Computed values

Compound; Symmetry; Case; Method; Remark; Result; expt.
HfSTe; -; sheet, in-plane strain: +1.2%, biaxial; PET-MAD-S 1.6 (machine-learned potential); -; "E(ε) − E(0) 2.996 meV per atom; average in-plane stress (tensile positive) 0.919 N/m"; -
MgTi4O8; R-3m; -; optB88-vdW; -; electronic DOS in a window of about ±0.4 eV centered on the Fermi energy 0.344 states/eV per atom; -
α-quartz O2Si; P3121; -1% biaxial strain parallel to (0001); PBEsol; -; "cell parameter a 4.898 angstrom; unit-cell parameter c 5.452 angstrom; ρ_calc 2.642 g cm⁻³; average nearest-neighbor distance 1.620 angstrom; minimum first-shell coordination distance d_min of O 1.620 angstrom; longest O–X distance (X = first-shell neighbor) 1.624 angstrom"; "unstrained O2Si (quartz, P3121): a = 4.91, c = 5.394 Å; unstrained O2Si (β-quartz (low-temperature, trigonal), P3121): density 2.65 g/cm³ (298 K)"
ordered Ga0.75Al0.25N; P3m1; +1% biaxial strain parallel to (0001); r2SCAN; without LO-TO splitting; top zone-centre optical mode 771 cm⁻¹; -
ordered InP0.5Sb0.5; R3m; -; LDA; -; ΔHf -0.11 eV/atom; -
PbGa5P4; R3m; -; GFN1-xTB (tight binding); -; volume per atom 25.1 Å^3/atom; -
CO4Si; C2; -; PBE0@PBE; -; calculated direct gap Eg,dir 7.842 eV; -
Al2PAs; F-43m; -; SevenNet-l3i5 (machine-learned potential); -; ΔHf -0.57 eV/atom; -
cubic BaO3Ti; Pm-3m; ε_[110] = +1%, uniaxial; PET-MAD-S 1.6 (machine-learned potential); -; wavenumber of the lowest-lying optical phonon at the Brillouin zone centre (negative if imaginary) -233.3 cm⁻¹; -
O6TiZr2; Immm; -; LDA; -; ΔHf -3.63 eV/atom; -
MoS6W2; -; sheet; HSE03; -; calculated band gap 2.28 eV; -
cubic BaO3Sn; -; initially P4mm; PBEsol; -; incompressibility 149 GPa; bulk modulus 178 GPa (cubic perovskite, powder, high-pressure x-ray diffraction)
Hf2Zr2SnO10; R-3m; -; AM05; -; calculated direct gap Eg,dir 3.125 eV; -
AlGdHg; P63/mmc; -; PBE; -; net magnetization 2.45 μB per atom; -
GaB4P5; Cm; -; PET-OMat-S (machine-learned potential); -; ΔHf -0.30 eV/atom; -
hydrophilite (CaCl2); -; -; GW (G0W0 from PBE); -; calculated direct gap Eg,dir 8.654 eV; band gap 10.5 eV (single crystal, XPS and quantum yield)
MoNbSe3Te; P3m1; -; r²SCAN+D3(BJ); -; volume per atom 22.5 Å^3/atom; -
As2In7P5; R3m; ε_[0001] = +1.2%, uniaxial; GFN1-xTB (tight binding); -; volume per atom 27.1 Å^3/atom; -
BaI2; R-3m; -; optB86b-vdW; -; calculated direct gap Eg,dir 3.634 eV; -
Al2NiRu; P4/mmm; ε_[100] = -0.5%, uniaxial; PBEsol; -; "electronic DOS in a window of about ±0.2 eV centered on the Fermi energy 0.347 states/eV per atom; ⟨vF⟩ 5.331 10⁵ m/s; E(ε) − E(0) 0.186 meV per atom; uniaxial normal stress (compression negative) -1.083 GPa"; -
AgS3Ta; R3c; -; PBEsol; doubtful; ε(0) 39.9; -
C6Ta4TiW; C2/m; -; vdW-DF-cx; -; electronic DOS in a window of about ±0.4 eV centered on the Fermi energy 0.326 states/eV per atom; -
Te-I; -; ε_[11-20] = +1%, uniaxial; PBE+D3; -; wavenumber of the lowest-lying optical phonon at the Brillouin zone centre (negative if imaginary) 78.59 cm⁻¹; -
AgNO3; R-3c; in the NaNO3 lattice; PBEsol; without LO-TO splitting; top zone-centre optical mode 1314 cm⁻¹; -